PBE predicts that ZnCdCu₄Si₂Se₈ in Pm, No. 6 has a CBM effective mass of 0.08 mₑ.
PBEsol gives the sodium sulfide Na₂S₃ in Cmc2₁, No. 36 a cell volume per atom of 20.6 A^3/atom.
PBE predicts that Ga2AlPAs2 in I-4m2 (remark: without LO-TO splitting) has a highest Γ-point phonon frequency of 377 1/cm.
rev-vdW-DF2 predicts that the tantalum chromium carbide TaCr₄C₅ in R3̄m, No. 166 has a D(E) averaged from about 0.2 eV below to about 0.2 eV above EF of 0.833 states/eV per atom.
PBEsol gives NbSiC₂ in P6₃mc, No. 186 an E_form of 0.13 eV atom⁻¹.
MACE-MPA-0 (machine-learned potential) predicts that the tantalum titanium nitride TaTiN₂ in P6̄, No. 174 ((0001) biaxial strain, ε = -0.75%) has a cell volume per atom of 10.6 A^3/atom.
r2SCAN predicts that a two-dimensional crystal of niobium sulfide NbS₂ (both in-plane lattice constants changed by -1.5%) has a workfunction of 5.41 eV.
PBE+U predicts that the sodium nickel vanadium oxide NaNiV₂O₇ in P2/c, No. 13 has a cell length a of 8.450 angstrom, a lattice parameter b of 4.924 angstrom, a lattice constant c of 6.930 angstrom and a ∠(a, c) of the conventional cell of 113.7 °.
PET-MAD-S 1.6 (machine-learned potential) predicts that ZrSi₅N₈ in I4̄, No. 82 has a second-order elastic constant C11 of 260.2 GPa, a second-order elastic constant C12 of 303.7 GPa, a second-order elastic constant C13 of 189.6 GPa, a second-order elastic constant C33 of 273.3 GPa and a second-order elastic constant C44 of 127.0 GPa.
PBEsol predicts that Hf3TiS8 in Cmmm (remark: doubtful) has a D(E) averaged from about 0.4 eV below to about 0.4 eV above EF of 0.387 states/eV per atom.
r2SCAN gives the indium sulfide InS in I4/mcm, No. 140 (under uniaxial strain of +1.5% in the [110] direction) an E_strain of 0.500 meV atom⁻¹ and a uniaxial stress (tension positive) of 0.433 GPa.
r2SCAN gives Mg₄HfSiO₈ in F4̄3m, No. 216 a polycrystalline Poisson's ratio ν (Hill average) of 0.299, a polycrystalline longitudinal elastic wave velocity vl of 7.348 km/s, a shear sound speed (polycrystalline) of 3.935 km/s and a Debye temperature (elastic) of 598.0 K.
PBE0@PBE predicts that the sodium niobium oxide NaNbO₃ in R3m, No. 160 has a calculated band gap of 4.94 eV. In experiments on NaNbO3 (Pbcm), the band gap is 3.4 eV (photoconductivity).
r2SCAN predicts that CoAl₃ intermetallic in P4/mmm, No. 123 has a cell volume per atom of 13.8 A^3/atom.
PBEsol gives AgAsO₂ in C2, No. 5 (under uniaxial strain of +1% in the [001] direction) a cell volume per atom of 16.3 A^3/atom.
PBEsol gives Mg₂PdAg intermetallic in P4/mmm, No. 123 a D(E) averaged from about 0.2 eV below to about 0.2 eV above EF of 0.343 states/eV per atom and a mean magnitude of the group velocity on the Fermi surface of 9.519 10⁵ m/s.
r2SCAN gives ZnTe in F-43m a shear modulus (VRH average) of 25.92 GPa, an E_Hill of 66.26 GPa, a second-order elastic constant C11 of 72.32 GPa, a second-order elastic constant C12 of 38.58 GPa and a second-order elastic constant C44 of 34.56 GPa. When ZnTe (F-43m) is measured, the shear modulus is 23.4 GPa, the Young's modulus is 61.1 GPa, the C11 is 72.2 GPa (cubic), the C12 is 40.7 GPa (cubic) and the C44 is 30.8 GPa (cubic).
SevenNet-l3i5 (machine-learned potential) predicts that MnCu7Sb4 in Amm2 has an E_form of 0.03 eV atom⁻¹.
r2SCAN predicts that Rb₂AgSbCl₆ in Fm3̄m, No. 225 has a calculated lowest direct bandgap of 2.666 eV.
r²SCAN+D3(BJ) predicts that the potassium lanthanum tin oxide KLaSn₂O₆ in P4/mmm, No. 123 ((001) biaxial strain, ε = +1.5%) (remark: doubtful) has an orientationally averaged effective hole mass (harmonic average) of 1.957 mₑ.
PBEsol predicts that Ag₂FBr in Amm2, No. 38 (at 8 GPa) has a cell volume per atom of 16.4 A^3/atom.
PBE predicts that the barium nitride Ba₂N in R3̄m, No. 166 (at 1 GPa) has an ab-plane ρ × λ of 23.72 10⁻¹⁶ Ω m² and a ρλ figure of merit for c-axis transport of 88.13 10⁻¹⁶ Ω m².
optB88-vdW predicts that HfSn₃S₅Se₃ in Pm, No. 6 has a cell volume per atom of 24.7 A^3/atom.
PBEsol predicts that Ge₃Si₁₁ in Imm2, No. 44 (under uniaxial strain of +1.5% in the [100] direction) (remark: doubtful: the gap is so narrow that the bands may be inverted) has an orientationally averaged effective hole mass (harmonic average) of 0.200 mₑ.